Task: estimate the DFT-PBEsol result for PbSnSeTe in No. 160 (at p = 1 GPa).
Answer: mean atomic volume 29 Å³ per atom

Task: estimate the mBJ result for Li2Be2GeS in P4mm (remark: doubtful).
Answer: average electron effective mass 0.57 mₑ

Q: What does PBE+D3(BJ) give for V2Mo2O11 in No. 166 (ε = -1.5% along [0001], all other strain components zero)?
A: The calculated minimum vertical band gap is 0.753 eV.

Q: What does vdW-DF2 give for BaAlGe in No. 187?
A: The minimum optical phonon frequency ω_min at the Γ point (imaginary modes negative) is -74.13 cm⁻¹.

Task: estimate the PW91 result for AgCuNiSn in No. 216.
Answer: mean density of states in a window of roughly ±0.2 eV centred on EF 0.413 states/eV per atom and mean carrier speed at the Fermi energy 8.080 10⁵ m/s

Q: What does PET-OMat-S (machine-learned potential) give for TiCuAl2 in Imm2 (remark: without LO-TO splitting)?
A: The highest phonon wavenumber at q = 0 (without LO–TO splitting) is 375 cm⁻¹.

Q: What does PET-OMAD-S (machine-learned potential) give for SnGeSSe in No. 160?
A: The GH is 25.43 GPa, the VRH Young's modulus is 64.31 GPa, the single-crystal elastic constant C11 is 90.18 GPa, the single-crystal elastic constant C12 is 27.06 GPa, the single-crystal elastic constant C13 is 33.51 GPa and the single-crystal elastic constant C33 is 52.11 GPa.

Task: estimate the DFT (LDA) result for Nb2W3C2N3 in No. 6.
Answer: mean density of states in a window of roughly ±0.2 eV centred on EF 0.179 states/eV per atom

Task: estimate the r²SCAN+D3(BJ) result for MnC2O6 in No. 14 (-2.4% isotropic strain within the (001) plane).
Answer: maximum distance from O to its first-shell neighbors 1.299 Å and relative change in the (001) interplanar spacing 2.010 %

Task: estimate the DFT-PBE result for Fe2Co2PtNi3 in No. 99 (ε_[001] = -3%, uniaxial).
Answer: cell length a 3.672 Å, c-axis length 6.958 Å, density 10.63 g/cm3, nearest-neighbor distance averaged over all atoms 2.488 Å, shortest Fe–X distance (X in the first shell) 2.455 Å and maximum distance from Fe to its first-shell neighbors 2.619 Å

Q: What does DFT-PBE give for ZnCdGe2O6 in No. 146?
A: The calculated band gap Eg is 1.7 eV.

Task: estimate the DFT-r2SCAN result for Tl3MnReO8 in No. 8.
Answer: largest on-site spin moment 0.900 μ_B

Task: estimate the PET-OMAD-S (machine-learned potential) result for GaAlNP in No. 156.
Answer: mean atomic volume 15 Å³ per atom

Q: What does r²SCAN+D3(BJ) give for Mo2SeTe3 in No. 6 (+1% isotropic strain within the (001) plane)?
A: The cell length a is 6.306 Å, the lattice constant b is 3.471 Å, the c-axis length is 13.47 Å, the density is 7.362 g/cm3, the nearest-neighbor distance averaged over all atoms is 2.673 Å and the shortest Mo–X distance (X in the first shell) is 2.520 Å.

Task: estimate the DFT-PBEsol result for NiAgCu4Al2 in No. 160 (ε_[11-20] = -0.8%, uniaxial).
Answer: mean atomic volume 13 Å³ per atom

Task: estimate the DFT-r2SCAN result for an ultrathin sheet of NbMoS4 (uniaxial strain εyy = +1%, y in-plane and ⊥ shortest lattice vector).
Answer: mean density of states in a window of roughly ±0.2 eV centred on EF 0.436 states/eV per atom

Task: estimate the PBE+D3(BJ) result for Sn2HfS6 in P-3m1 (-3% biaxial strain in the (0001) plane, other dimensions held).
Answer: average electron effective mass 0.47 mₑ

Q: What does DFT-PBEsol give for NaLaTa2O6 in P4/mmm?
A: The mean atomic volume is 13 Å³ per atom.

Q: What does DFT-PBEsol give for BaSrRu2O6 in Amm2 (-0.5% biaxial strain in the (010) plane)?
A: The mean density of states in a window of roughly ±0.2 eV centred on EF is 0.592 states/eV per atom, the E(ε) − E(0) is 0.854 meV atom⁻¹ and the mean in-plane stress σ∥ (positive = tensile) is -1.946 GPa.

Q: What does DFT-r2SCAN give for V2Ta3C5 in C2/m?
A: The mean density of states in a window of roughly ±0.2 eV centred on EF is 0.458 states/eV per atom.

Task: estimate the DFT-PBE result for 2H-gold (applied [1-100]–[0001] shear of +5.4%).
Answer: mean density of states in a window of roughly ±0.2 eV centred on EF 0.310 states/eV per atom, mean carrier speed at the Fermi energy 12.66 10⁵ m/s and stress in shear 1.040 GPa

Q: What does DFT-PBEsol give for niobium monoarsenide in No. 109 (+1.2% isotropic strain within the (001) plane)?
A: The mean atomic volume is 17 Å³ per atom.
Experimentally, unstrained NbAs (I41md) has a volume of 17.39 Å³/atom (diffraction).

Task: estimate the SevenNet-l3i5 (machine-learned potential) result for monoclinic potassium hexabromostannate(IV) (biaxially strained by -1.5% in the (001) plane, cell otherwise fixed) (remark: doubtful: it relaxed to a cell whose proportions differ from the given one's by over 8%).
Answer: E(ε) − E(0) 0.565 meV atom⁻¹ and mean in-plane stress σ∥ (positive = tensile) -0.177 GPa

Q: What does SevenNet-0 (machine-learned potential) give for Ba2TiRuO6 in Pmm2?
A: The mean atomic volume is 13 Å³ per atom.